{"formula": "h-ScN", "experimental value": "ScN (Fm-3m): electronic permittivity 8.3 (film, spectroscopic ellipsometry), refractive index 2.46", "xc": "DFT (PBE)", "remark": "doubtful", "orientationally averaged electronic relative permittivity ε_r,∞": 7.880, "mean long-wavelength refractive index": 2.807}
{"formula": "hexagonal Cu4As2Se", "sg": "P-6m2, No. 187", "xc": "DFT (r2SCAN)", "ρ [g/cm^3]": 6.242, "mean NN distance [Å]": 2.328, "length of lattice vector a [Å]": 3.941, "c lattice constant [Å]": 9.553, "mean first-shell distance at the Cu site [Å]": 2.418}
{"formula": "monoclinic NiPdGe2", "sg": "P21/m, No. 11", "xc": "PET-MAD-S 1.6 (machine-learned potential)", "atomic volume [Å^3/atom]": 14.8}
{"formula": "2H-GaAs", "case": "(0001) in-plane biaxial strain of -0.75%", "experimental value": "GaAs (P63mc): highest zone-centre phonon 267 cm⁻¹ (nanostructure, Raman scattering at room temperature)", "xc": "DFT (PBEsol)", "remark": "without LO-TO splitting", "ω_max(Γ) [cm^-1]": 273}
{"formula": "GeSi5N8", "sg": "Pm", "case": "-3.6% biaxial strain in the (001) plane, other dimensions held", "xc": "vdW-DF-cx", "hole eff. mass (directional harmonic avg.) [m_e]": 1.229}
{"formula": "Sc2InGaO6", "sg": "R3", "xc": "DFT (PBEsol)", "average electron effective mass [m_e]": 0.39}
{"formula": "zinc-blende ZnSe", "sg": "F-43m, No. 216", "experimental value": "volume 22.55 Å³/atom (diffraction)", "xc": "vdW-DF2", "atomic volume [Å^3/atom]": 24.9}
{"formula": "rhombohedral B2AsSb", "sg": "R3m, No. 160", "xc": "DFT (PBEsol)", "atomic volume [Å^3/atom]": 15.7}
{"formula": "GaAgSeTe", "case": "two-dimensional crystal", "xc": "DFT (PBEsol)", "remark": "doubtful", "E_vac − E_F [eV]": 5.50}
{"formula": "rhombohedral LiScF4", "sg": "R-3m, No. 166", "xc": "DFT (PBE)", "ρ [g/cm^3]": 3.080, "mean NN distance [Å]": 2.124, "length of lattice vector a [Å]": 3.723, "c lattice constant [Å]": 17.23, "⟨d⟩ from the Li site to its 8 NNs [Å]": 2.328}
{"formula": "simple cubic Bi", "experimental value": "Bi (A7, R-3m): shear modulus 12.75 GPa (298 K); Bi (rhombohedral, R-3m): Young's modulus 32 GPa", "xc": "DFT (PBEsol)", "electronic density of states near the Fermi level (within about 0.2 eV) [states/eV per atom]": 0.549, "Fermi-surface average of v_F [10⁵ m/s]": 16.95, "Hill shear modulus [GPa]": 17.66, "E_Hill [GPa]": 47.73, "elastic stiffness coefficient c11 [GPa]": 137.6, "elastic stiffness coefficient c12 [GPa]": 11.57}
{"formula": "Sb2SSeTe", "sg": "R3m", "xc": "optB88-vdW", "formation enthalpy [eV per atom]": -0.30}
{"formula": "ScInN2", "sg": "R-3m", "xc": "r²SCANh", "calculated direct band gap [eV]": 3.471}
{"formula": "tetragonal ordered In0.5Ga0.5Se", "sg": "I4/mcm, No. 140", "case": "+2.4% strain applied along the [100] axis", "xc": "DFT-LDA", "calculated band-gap energy [eV]": 0.00}
{"formula": "Mg4CuS5", "sg": "I4/mmm", "xc": "DFT (PBE)", "atomic volume [Å^3/atom]": 17.5}
{"formula": "rhombohedral ordered MgSn0.5Ge0.5O3", "sg": "R3, No. 146", "xc": "DFT (PBE)", "length of lattice vector a [Å]": 5.180, "c lattice constant [Å]": 13.80, "ρ [g/cm^3]": 5.217, "mean NN distance [Å]": 1.976, "smallest first-neighbour distance of oxygen [Å]": 1.902, "longest center-to-vertex distance in the O coordination polyhedron [Å]": 2.180}